Simulation summary

At the r²SCAN+rVV10 level, BrCuHgSe (Pmma) shows an E_f of -0.33 eV per atom.
According to r²SCAN+U, Mn2O(PO4) (C2/c) has a volumetric mass density of 3.97 g/cc and an energy relative to competing phases of 20 meV per atom.
At the r²SCANh level, MnFeNbO6 (R3) shows a magnetic moment of 0.22 μB per atom.
According to hybrid DFT (HSE06), K2O6TeTi (P4mm) has an E_f of -1.89 eV per atom.
According to DFT (r2SCAN), YMnCo4 (P6/mmm) has a theoretical energy gap of 0.00 eV.
According to DFT (r2SCAN), ordered Cs0.5K0.5HgF3 (P4/mmm) has an E_f of -2.16 eV per atom.
At the DFT (r2SCAN) level, BiIrK (P213) shows a cell volume per atom of 31.7 Å³ per atom.
According to DFT-PBE, AsCrO4 (I41md) has a theoretical energy gap of 0.00 eV.
At the hybrid DFT (HSE06) level, InIr3S6 (R3) shows a theoretical energy gap of 1.92 eV.
At the DFT-PBE level, Cl6Cs2Mn (Fm-3m) shows a cell volume per atom of 32.3 Å³ per atom.
According to DFT (r2SCAN), Na2S5Si2 (Cmcm) has a theoretical energy gap of 3.95 eV.
At the DFT (r2SCAN) level, AgO4Re (I41/amd) shows a cell volume per atom of 15.8 Å³ per atom. Experimentally, AgO4Re (I41/a) has a volume of 14.18 Å³/atom (297 K, diffraction).
According to DFT (r2SCAN), Al3O6Sc (P2) has a cell volume per atom of 9.3 Å³ per atom.
At the DFT-PBE level, LaIrAl (P4/nmm) shows an E_f of -0.74 eV per atom.
According to r²SCANh, Li7N2F (Cmmm) has a theoretical smallest direct band-gap energy E_g,dir of 3.58 eV and a volumetric mass density of 1.55 g/cc.
At the r²SCAN+rVV10 level, bismoclite (BiClO) shows a cell volume per atom of 18.6 Å³ per atom. Measurements on BiClO (P4/nmm) find a volume of 18.52 Å³/atom (diffraction).
At the r²SCAN+rVV10 level, Cl3EuGa (Cmcm) shows a volumetric mass density of 4.05 g/cc and a cohesive energy (E_coh) of 3.83 eV per atom.
At the DFT (r2SCAN) level, NiScSi (P-62m) shows a volumetric mass density of 5.04 g/cc, a cohesive energy (E_coh) of 5.25 eV per atom and a density of states at the Fermi level of 0.338 per eV per atom.
According to DFT-PBE, Al2I7Rb (I41) has a theoretical energy gap of 3.61 eV.
According to DFT-PBE, B2FLiO3 (P21) has a magnetic moment of 0.00 μB per atom.
At the r²SCAN+rVV10 level, BiH2ILi6 (P63/mmc) shows a volumetric mass density of 4.04 g/cc, an energy relative to competing phases of 49 meV per atom and a cohesive energy (E_coh) of 2.50 eV per atom.
According to hybrid DFT (HSE06), CuNaSe (P4/nmm) has a theoretical smallest direct band-gap energy E_g,dir of 1.22 eV.
At the DFT (r2SCAN) level, Al5Ni2Tb (Immm) shows a bulk elastic modulus of 110 GPa.
At the hybrid DFT (HSE06) level, Al2Cs3H5 (Cmmm) shows a cell volume per atom of 26.6 Å³ per atom.